DFT results

HSE06 gives Br2 Li5 N1 (Immm) ((001)-plane biaxial strain: +1.5%) a lattice constant a of 3.941 Å, a lattice constant b of 6.108 Å, a lattice constant c of 11.64 Å, a density of 2.471 g/cm³, a mean distance to the nearest neighbour of 2.117 Å and a shortest distance from Li to its first shell of neighbours of 1.910 Å. As measured, Br2 Li5 N1 (Immm) has a = 6.024, b = 11.796, c = 3.907 Å (powder X-ray diffraction, on the paper's own axes).